When Li7VAs4 (space group C2/c) is calculated with DFT (PBE) (remark: doubtful: it includes the strain energy of another functional's geometry), the ΔE_f is -0.7 eV atom⁻¹.
We ran DFT (PBEsol) on Y2Pd2Pb (space group No. 127) and found that its ΔE_f is -0.9 eV atom⁻¹.
When CoZn5O6 (space group No. 156) (-1% biaxial strain in the (0001) plane) is calculated with DFT (PBEsol), the maximum local spin moment is 2.510 Bohr magnetons, the E_strain is 1.682 meV/atom and the average in-plane stress (σ_xx + σ_yy)/2 (tensile > 0) is -2.142 GPa.
When SnSi3CGe3 (space group No. 25) is calculated with r2SCAN meta-GGA, the average DOS within approximately ±0.2 eV of the Fermi level is 0.102 states/eV per atom.
We ran DFT (PBEsol) on InAl4GaN6 (space group No. 156) (remark: doubtful: it includes the strain energy of another functional's geometry) and found that its ΔE_f is -1.1 eV atom⁻¹.
We ran DFT (PBEsol) on Si7C (space group No. 215) (+5.4% shear strain between [110] and [001]) and found that its average DOS within approximately ±0.2 eV of the Fermi level is 0.090 states/eV per atom, its E_strain is 13.20 meV/atom and its shear stress is 4.444 GPa.
We ran rev-vdW-DF2 on ordered TiS1.5Se0.5 (space group No. 156) (-0.75% biaxial strain in the (0001) plane) and found that its strain along the (0001) plane normal is 0.486 %.
We ran PET-OMAD-S (machine-learned potential) on ordered In0.5Ga0.5Sb (space group No. 156) and found that its bulk elastic modulus is 44 GPa.
When GeBi2Sb2Te7 (space group No. 156) (-1.5% biaxial strain in the (0001) plane) is calculated with DFT-LDA, the E_strain is 3.598 meV/atom and the average in-plane stress (σ_xx + σ_yy)/2 (tensile > 0) is -1.227 GPa.
We ran LDA+U on WHf2VO8 (space group No. 6) (on the lattice of WTi2VO8) and found that its average DOS within approximately ±0.4 eV of the Fermi level is 0.153 states/eV per atom, its spin polarization around the Fermi energy is 13.00 % and its maximum local spin moment is 1.706 Bohr magnetons.
We ran DFT (PBEsol) on Ag4PdCuSn2 (space group Pm) and found that its lattice constant a is 4.989 Å, its cell parameter along the b axis is 4.649 Å, its unit-cell parameter c is 5.856 Å, its mass density is 10.26 g/cc, its avg. NN distance r_NN is 2.807 Å and its ∠(a, c) of the conventional cell is 90.02 deg.
Experimentally, unstrained MgSiO3 (Pbca) has a volume of 10.43 Å³/atom (diffraction). When MgSiO3 (space group No. 12) (-1.5% biaxial strain in the (100) plane) is calculated with rigid-ion Morse (force field), the volume per atom is 10 Å³ per atom.
When SnSi3 (space group Pmn21) (+5.4% shear strain between [010] and [100]) is calculated with HSE06 hybrid DFT, the calculated minimum direct band gap is 0.740 eV.
We ran PET-OMat-S (machine-learned potential) on PdAuSn8 (space group No. 21) and found that its volume per atom is 26 Å³ per atom.
We ran PET-OMat-S (machine-learned potential) on HfTiCoSi2 (space group No. 119) (remark: without LO-TO splitting) and found that its highest Γ-point phonon frequency is 507 cm^-1.
When Al3Ta3N8 (space group P-6) (at 10 GPa) is calculated with DFT-LDA, the lattice constant a is 8.053 Å, the unit-cell parameter c is 3.213 Å, the mass density is 6.771 g/cc, the avg. NN distance r_NN is 1.839 Å, the d_min(Ta–first shell) is 1.863 Å and the maximum distance from Ta to its first-shell neighbors is 1.951 Å.
When HfCl4 (space group P2/c) (+1% uniaxial strain along [001]) is calculated with DFT-LDA (remark: doubtful: the differences between the cells may be largely numerical noise or rounding), the conduction-band effective mass is 2.62 m_e.
When h-BN (space group No. 194) (+1.2% biaxial strain in the (0001) plane) is calculated with vdW-DF-cx (remark: doubtful), the hole effective mass (harmonic mean over directions) is 0.899 m_e.
As measured, NbNO (P21/c) has a band gap of 2.1 eV (film). We ran HSE06@PBE on baddeleyite-type NbNO (space group P21/c) (-1.5% biaxial strain in the (001) plane) and found that its calculated minimum direct band gap is 3.194 eV.
When CrSbI (space group No. 187) (on the lattice of WSbI) is calculated with rev-vdW-DF2, the net magnetic moment μ is 0.8 μB/atom.
We ran MS2 on SrAl2PbO6 (space group I-42m) (remark: doubtful: it includes the strain energy of another functional's geometry) and found that its ΔE_f is -2.4 eV atom⁻¹.
Measurements on VO2 (P21/c) at ambient pressure find a volume of 9.84 Å³/atom (diffraction). We ran DFT (PBE) on VO2 (space group No. 225) (at 6 GPa) and found that its volume per atom is 9 Å³ per atom.
When Ti5Nb2N7 (space group No. 12) is calculated with DFT-LDA (remark: doubtful: it includes the strain energy of another functional's geometry), the ΔE_f is -1.9 eV atom⁻¹.
When SrCaZrRuO6 (space group No. 47) is calculated with DFT (PBEsol), the ΔE_f is -2.6 eV atom⁻¹.
When B2NP (space group No. 164) is calculated with rev-vdW-DF2, the volume per atom is 8 Å³ per atom.
When GeSi5 (space group P2/m) is calculated with Tersoff (force field), the softest optical mode frequency at q = 0 (negative if unstable) is 118.4 cm^-1.
When TiMoN2 (space group No. 164) (at 15 GPa) is calculated with LAK, the volume per atom is 10 Å³ per atom.
Experimentally, Ni3P2O8 (P21/c) has a = 5.824, b = 4.694, c = 10.101 Å (on the paper's own axes). We ran DFT (PBEsol) on sarcopside-type Ni3P2O8 (space group No. 14) (at 3 GPa) and found that its lattice constant a is 5.711 Å, its cell parameter along the b axis is 4.633 Å, its unit-cell parameter c is 9.976 Å, its mass density is 4.607 g/cc, its avg. NN distance r_NN is 1.654 Å and its d_min(P–first shell) is 1.531 Å.
We ran DFT (PBE) on LiBS2 (space group No. 160) (at 8 GPa) and found that its hole effective mass (harmonic mean over directions) is 0.794 m_e.
Experiment gives GeO2 (rutile, P42/mnm) a band gap of 4.68 eV (10 K, optical absorption). When beta-cristobalite-type GeO2 (space group No. 122) is calculated with B3LYP, the calculated energy gap is 5.6 eV.
In the lab, PtAl2 (Fm-3m) shows a volume of 17.20 Å³/atom (diffraction). When PtAl2 (space group No. 123) is calculated with DFT-LDA, the volume per atom is 17 Å³ per atom.
Experimentally, unstrained ScN (Fm-3m) has a Debye temperature of 721 K. We ran PET-MAD-S 1.6 (machine-learned potential) on ScN (space group Fm-3m) (on the lattice of NbN) and found that its polycrystalline longitudinal sound velocity is 10.52 km s⁻¹, its polycrystalline transverse sound velocity is 6.495 km s⁻¹ and its Debye temperature derived from elastic moduli is 965.2 K.